Simulation summary

PBEsol gives fluorite-type PtSn$_{2}$ (under uniaxial strain of +3% in the [111] direction, other dimensions fixed) a mean density of states in a window of roughly ±0.2 eV centred on E$_{F}$ of 0.362 states/eV per atom, a Fermi velocity averaged over the Fermi surface of 8.665 10⁵ m/s, a Drude ħω_p (rms average over x, y and z) of 5.890 eV, an intraband plasma energy for polarisation parallel to the basal plane of 5.852 eV, an ω$_{p}$ ∥ c of 5.965 eV and a ⟨ρλ⟩ (orientational average) of 13.66 10⁻¹⁶ Ω m².
LDA (VWN) gives Ti2CGe MAX phase [P63/mmc] (+0.75% uniaxial strain along [0001]) (remark: doubtful) a mean density of states in a window of roughly ±0.2 eV centred on E$_{F}$ of 0.397 states/eV per atom.
r²SCAN gives Hf2Pd [I4/mmm] (-1% biaxial strain in the (001) plane) a mean density of states in a window of roughly ±0.2 eV centred on E$_{F}$ of 0.619 states/eV per atom, a Fermi velocity averaged over the Fermi surface of 4.717 10⁵ m/s, a Drude ħω_p (rms average over x, y and z) of 4.780 eV, an intraband plasma energy for polarisation parallel to the basal plane of 4.819 eV, an ω$_{p}$ ∥ c of 4.701 eV and a ⟨ρλ⟩ (orientational average) of 11.92 10⁻¹⁶ Ω m².
r²SCAN gives TiMo [Pm-3m] (on the lattice of TiRu) a mean density of states in a window of roughly ±0.2 eV centred on E$_{F}$ of 1.496 states/eV per atom, a Fermi velocity averaged over the Fermi surface of 4.695 10⁵ m/s, a Drude ħω_p (rms average over x, y and z) of 9.277 eV and a ⟨ρλ⟩ (orientational average) of 3.522 10⁻¹⁶ Ω m².
PBE predicts that bcc Cr has a mean density of states in a window of roughly ±0.2 eV centred on E$_{F}$ of 0.700 states/eV per atom, a Fermi velocity averaged over the Fermi surface of 5.208 10⁵ m/s, a Voigt–Reuss–Hill shear modulus of 124.8 GPa, an isotropic Young's modulus in the Voigt–Reuss–Hill (VRH) scheme of 322.7 GPa, a stiffness matrix element C11 of 494.4 GPa and a stiffness matrix element C12 of 141.7 GPa. Experiment gives Cr (Im-3m) a shear modulus of 116 GPa, a Young's modulus of 290 GPa (bcc), a C11 of 339.8 GPa (bcc, 298 K) and a C12 of 67.8 GPa (bcc, single crystal, 298 K, adiabatic).
PBEsol predicts that cubic Laves phase LaAl$_{2}$ [Fd$\bar{3}$m, #227] has a mean density of states in a window of roughly ±0.2 eV centred on E$_{F}$ of 0.642 states/eV per atom, a Voigt–Reuss–Hill shear modulus of 48.63 GPa, an isotropic Young's modulus in the Voigt–Reuss–Hill (VRH) scheme of 119.0 GPa, a stiffness matrix element C11 of 146.5 GPa, a stiffness matrix element C12 of 34.36 GPa and a stiffness matrix element C44 of 44.21 GPa. As measured, it has a C11 of 144 GPa.
r²SCAN gives AlB2-type NbB$_{2}$ ((11$\bar{2}$0) biaxial strain, ε = +2%) a mean density of states in a window of roughly ±0.2 eV centred on E$_{F}$ of 0.353 states/eV per atom, a Fermi velocity averaged over the Fermi surface of 8.128 10⁵ m/s, a Drude ħω_p (rms average over x, y and z) of 8.518 eV, a ⟨ρλ⟩ (orientational average) of 6.048 10⁻¹⁶ Ω m², an E(ε) − E(0) of 14.06 meV atom⁻¹ and an average in-plane stress (tensile positive) of 11.77 GPa.
PBEsol predicts that omega-phase Ti (at p = 4 GPa) has a mean density of states in a window of roughly ±0.2 eV centred on E$_{F}$ of 0.945 states/eV per atom, a Fermi velocity averaged over the Fermi surface of 2.404 10⁵ m/s, a Drude ħω_p (rms average over x, y and z) of 3.490 eV, an intraband plasma energy for polarisation parallel to the basal plane of 3.478 eV, an ω$_{p}$ ∥ c of 3.516 eV and a ⟨ρλ⟩ (orientational average) of 12.69 10⁻¹⁶ Ω m². Measurements on Ti (P63/mmc) at ambient pressure find a plasma energy of 2.52 eV (Drude fit by eye to infrared optical constants).
PBEsol predicts that RhNiAg$_{2}$ [P4/mmm, #123] has a mean density of states in a window of roughly ±0.2 eV centred on E$_{F}$ of 1.362 states/eV per atom, a Fermi velocity averaged over the Fermi surface of 2.692 10⁵ m/s, a spin polarization around the Fermi energy of -49.87 %, a Voigt–Reuss–Hill shear modulus of 57.80 GPa, an isotropic Young's modulus in the Voigt–Reuss–Hill (VRH) scheme of 155.9 GPa and a stiffness matrix element C11 of 275.5 GPa.
PBE predicts that rock-salt ScS [Fm-3m] has a mean density of states in a window of roughly ±0.2 eV centred on E$_{F}$ of 0.543 states/eV per atom, a Fermi velocity averaged over the Fermi surface of 7.137 10⁵ m/s, a Drude ħω_p (rms average over x, y and z) of 6.544 eV and a ⟨ρλ⟩ (orientational average) of 8.600 10⁻¹⁶ Ω m².
AM05 gives L12 TiPd$_{3}$ a mean density of states in a window of roughly ±0.2 eV centred on E$_{F}$ of 0.583 states/eV per atom and a Fermi velocity averaged over the Fermi surface of 2.045 10⁵ m/s.
PBE gives ZrTiHf$_{2}$N$_{4}$ [I$\bar{4}$m2, #119] a mean density of states in a window of roughly ±0.2 eV centred on E$_{F}$ of 0.356 states/eV per atom.
r²SCAN predicts that Hf2ZrTaN4 [I-4m2] has a mean density of states in a window of roughly ±0.2 eV centred on E$_{F}$ of 0.348 states/eV per atom, a Voigt–Reuss–Hill shear modulus of 158.3 GPa, an isotropic Young's modulus in the Voigt–Reuss–Hill (VRH) scheme of 402.4 GPa, a stiffness matrix element C11 of 637.6 GPa, a stiffness matrix element C12 of 121.3 GPa and a stiffness matrix element C13 of 120.3 GPa.
PW91 predicts that V2CN [P-6m2] has a mean density of states in a window of roughly ±0.2 eV centred on E$_{F}$ of 0.550 states/eV per atom and a Fermi velocity averaged over the Fermi surface of 4.155 10⁵ m/s.
PBEsol gives B2 ScCu [Pm-3m] a mean density of states in a window of roughly ±0.2 eV centred on E$_{F}$ of 0.659 states/eV per atom, a Drude ħω_p (rms average over x, y and z) of 5.237 eV and a ⟨ρλ⟩ (orientational average) of 9.564 10⁻¹⁶ Ω m².
PBEsol predicts that TiAl$_{2}$Ru$_{3}$ [P4/mmm, #123] has a mean density of states in a window of roughly ±0.2 eV centred on E$_{F}$ of 0.653 states/eV per atom, a Voigt–Reuss–Hill shear modulus of 109.1 GPa, an isotropic Young's modulus in the Voigt–Reuss–Hill (VRH) scheme of 281.6 GPa, a stiffness matrix element C11 of 373.6 GPa, a stiffness matrix element C12 of 144.7 GPa and a stiffness matrix element C13 of 152.4 GPa.
r²SCAN predicts that TaVN$_{2}$ [P$\bar{6}$m2, #187] has a mean density of states in a window of roughly ±0.2 eV centred on E$_{F}$ of 0.064 states/eV per atom.
r²SCAN gives NaSn [P4/mmm, #123] (in the NaBi lattice) (remark: doubtful: the k-mesh, or the interpolation on it, may be too coarse) a mean density of states in a window of roughly ±0.2 eV centred on E$_{F}$ of 0.495 states/eV per atom.
LDA predicts that TaVC$_{2}$ [P3m1, #156] (in the TaSiC$_{2}$ lattice) has a mean density of states in a window of roughly ±0.2 eV centred on E$_{F}$ of 0.811 states/eV per atom and a Fermi velocity averaged over the Fermi surface of 3.088 10⁵ m/s.
PBEsol gives B2 YMg a mean density of states in a window of roughly ±0.2 eV centred on E$_{F}$ of 1.240 states/eV per atom, a Fermi velocity averaged over the Fermi surface of 2.918 10⁵ m/s, a Drude ħω_p (rms average over x, y and z) of 3.784 eV and a ⟨ρλ⟩ (orientational average) of 11.17 10⁻¹⁶ Ω m².
WC gives L12 ZrIr$_{3}$ [Pm$\bar{3}$m, #221] a mean density of states in a window of roughly ±0.2 eV centred on E$_{F}$ of 0.687 states/eV per atom and a Fermi velocity averaged over the Fermi surface of 5.215 10⁵ m/s.
PBEsol gives MoVC [P3m1, #156] a mean density of states in a window of roughly ±0.2 eV centred on E$_{F}$ of 0.473 states/eV per atom, a Fermi velocity averaged over the Fermi surface of 4.713 10⁵ m/s, a Voigt–Reuss–Hill shear modulus of 156.0 GPa, an isotropic Young's modulus in the Voigt–Reuss–Hill (VRH) scheme of 390.4 GPa, a stiffness matrix element C11 of 516.2 GPa and a stiffness matrix element C12 of 120.1 GPa.
PW91+SOC predicts that Mo (at p = 2.5 GPa) has a mean density of states in a window of roughly ±0.2 eV centred on E$_{F}$ of 0.622 states/eV per atom and a Fermi velocity averaged over the Fermi surface of 8.014 10⁵ m/s.
rVV10 predicts that PdPtGe [I$\bar{4}$m2, #119] has a mean density of states in a window of roughly ±0.2 eV centred on E$_{F}$ of 0.294 states/eV per atom and a Fermi velocity averaged over the Fermi surface of 9.266 10⁵ m/s.
PBE predicts that Hf$_{2}$Ge [I4/mcm, #140] ((001) biaxial strain, ε = -1.2%) (remark: doubtful: the k-mesh, or the interpolation on it, may be too coarse) has a mean density of states in a window of roughly ±0.2 eV centred on E$_{F}$ of 0.384 states/eV per atom.
r²SCAN predicts that Li$_{3}$Al$_{2}$ [R$\bar{3}$m, #166] has a mean density of states in a window of roughly ±0.2 eV centred on E$_{F}$ of 0.182 states/eV per atom.
PBE gives TaRuNiAl [P4mm, #99] a mean density of states in a window of roughly ±0.2 eV centred on E$_{F}$ of 0.840 states/eV per atom and a Fermi velocity averaged over the Fermi surface of 3.401 10⁵ m/s.
LDA predicts that Li$_{2}$CuSb [P6$_{3}$/mmc, #194] has a mean density of states in a window of roughly ±0.2 eV centred on E$_{F}$ of 0.084 states/eV per atom.
PBE predicts that B1 YS (+2% axial strain in the [110] direction) has a mean density of states in a window of roughly ±0.2 eV centred on E$_{F}$ of 0.457 states/eV per atom, a Fermi velocity averaged over the Fermi surface of 8.573 10⁵ m/s, a Drude ħω_p (rms average over x, y and z) of 6.674 eV, a ⟨ρλ⟩ (orientational average) of 10.29 10⁻¹⁶ Ω m², an E(ε) − E(0) of 1.644 meV atom⁻¹ and a stress along the uniaxial loading direction (positive for tension) of 1.426 GPa.
PBEsol gives TaMoN [P3m1, #156] (in the HfMoN lattice) a mean density of states in a window of roughly ±0.2 eV centred on E$_{F}$ of 0.666 states/eV per atom, a Fermi velocity averaged over the Fermi surface of 5.115 10⁵ m/s, a Drude ħω_p (rms average over x, y and z) of 6.135 eV, an intraband plasma energy for polarisation parallel to the basal plane of 5.938 eV, an ω$_{p}$ ∥ c of 6.513 eV and a ⟨ρλ⟩ (orientational average) of 7.413 10⁻¹⁶ Ω m².
r²SCAN predicts that TiRhCuAl [P4mm] has a mean density of states in a window of roughly ±0.2 eV centred on E$_{F}$ of 0.658 states/eV per atom, a Fermi velocity averaged over the Fermi surface of 3.458 10⁵ m/s, a Drude ħω_p (rms average over x, y and z) of 4.397 eV, an intraband plasma energy for polarisation parallel to the basal plane of 4.404 eV, an ω$_{p}$ ∥ c of 4.384 eV and a ⟨ρλ⟩ (orientational average) of 11.15 10⁻¹⁶ Ω m².
PBEsol gives LaRuGa [P4/nmm, #129] (in the LaRuSi lattice) a mean density of states in a window of roughly ±0.2 eV centred on E$_{F}$ of 0.865 states/eV per atom, a Drude ħω_p (rms average over x, y and z) of 3.434 eV, an intraband plasma energy for polarisation parallel to the basal plane of 3.498 eV, an ω$_{p}$ ∥ c of 3.302 eV, a ⟨ρλ⟩ (orientational average) of 14.45 10⁻¹⁶ Ω m² and a basal-plane resistivity scaling figure of merit (ρ$_{0λ}$) of 13.67 10⁻¹⁶ Ω m².